1. RuTi3 in Pm-3n, #223: DFT (r2SCAN) calculated band gap E_g 0.00 eV
2. AgSe2Tl in R-3m, #166, (11-20)-plane biaxial strain: -1.2%: hybrid DFT (HSE06) (remark: doubtful: the cells may differ in a second way, such as a distortion that only some of them made, so their differences needn't come from the stated change) V/N 23.5 Å^3/atom [observed: unstrained AgSe2Tl (P-31m): volume = 28.01 Å³/atom (diffraction)]
3. AsBi2Ga5P2 in C2, #5: DFT (r2SCAN) density 6.050 g cm⁻³, nearest-neighbor distance averaged over all atoms 2.454 Å, lattice constant a 13.01 Å, unit-cell parameter b 5.841 Å, lattice constant c 9.199 Å, lattice parameter β (conventional cell) 134.8 °
4. GePb2Sn in P-4m2, #115: PET-OMAD-S (machine-learned potential) Hill-averaged shear modulus G_H 14.20 GPa, E_VRH 37.87 GPa, C11 60.04 GPa, C12 22.43 GPa, C13 31.31 GPa, C33 50.44 GPa
5. NaAg3ZrSe4 in P-43m, +2% biaxial strain in the (111) plane: r²SCAN+D3(BJ)-ATM direction-averaged optical dielectric constant 5.185, static refractive index n(0) averaged over directions 2.277
6. thortveitite-type indium digermanate in C2/m, #12, sheared by +1.2% between the [100] and [010] axes: hybrid DFT (HSE06) (remark: without LO-TO splitting) highest Γ-point phonon frequency 1029 1/cm
7. La2SnSe in P4/mmm: mBEEF density of states within about 0.2 eV of the Fermi energy 0.211 states/eV per atom, mean carrier speed at the Fermi energy 5.038 10⁵ m/s
8. Pb2MgSSe2 in Imm2, +1.5% uniaxial strain along [100]: DFT (LDA) calculated minimum direct band gap 1.012 eV
9. As4Ga3In in Pmm2, #25, (010)-plane biaxial strain: +1%: DFT (r2SCAN) calculated minimum direct band gap 0.457 eV [observed: In0.25Ga0.75As (alloy, F-43m): band gap = 1.18 eV (film, strained on GaAs, optical measurement)]
10. PtZn3 in P6_3/mmc, #194: HSE12s wavenumber of the lowest-lying optical phonon at the Brillouin zone centre (negative if imaginary) 70.78 1/cm
11. C40 chromium disilicide, +1.5% strain applied along the [11-20] axis: MACE-MPA-0 (machine-learned potential) (remark: without LO-TO splitting) highest Γ-point phonon frequency 413 1/cm [observed: unstrained CrSi2 (P6422): highest zone-centre phonon = 456 cm⁻¹ (single crystal, 295 K, circularly polarised Raman)]
12. GeNi3Si2 in P4mm: DFT (r2SCAN) density of states within about 0.2 eV of the Fermi energy 0.545 states/eV per atom, direction-averaged ω_p 5.045 eV, basal-plane Drude plasma energy ħω_p 5.243 eV, c-axis unscreened plasma energy 4.624 eV, ρ × λ (directional average) 9.652 10⁻¹⁶ Ω m², ρλ figure of merit for basal-plane transport 8.838 10⁻¹⁶ Ω m²
13. GeHf2Si in Pmn2_1, #31: DFT (r2SCAN) density 10.85 g cm⁻³, nearest-neighbor distance averaged over all atoms 2.623 Å, lattice constant a 3.834 Å, unit-cell parameter b 6.925 Å, lattice constant c 5.277 Å, mean interatomic distance between germanium and its 9 nearest neighbouring atoms 2.726 Å
14. B2CS in I-42d, #122: RPA@r²SCAN formation energy from the elements -0.33 eV atom⁻¹
15. AgNi2Sn in P6_3/mmc, #194: DFT-PBEsol C33 234.4 GPa, C44 34.37 GPa, Poisson's ratio (Hill) 0.359, speed of sound (longitudinal, polycrystalline) 4.568 km s⁻¹, transverse acoustic velocity v_T in polycrystalline form 2.142 km s⁻¹, elastic Debye temperature θ_D 292.0 K
16. Au2CuGa3Sn3Zr3 in P-1, #2, (010)-plane biaxial strain: -1%: HISS density of states within about 0.4 eV of the Fermi energy 0.298 states/eV per atom, energy difference ΔE with respect to the unstrained lattice 2.210 meV/atom, mean biaxial stress (tension positive) -1.875 GPa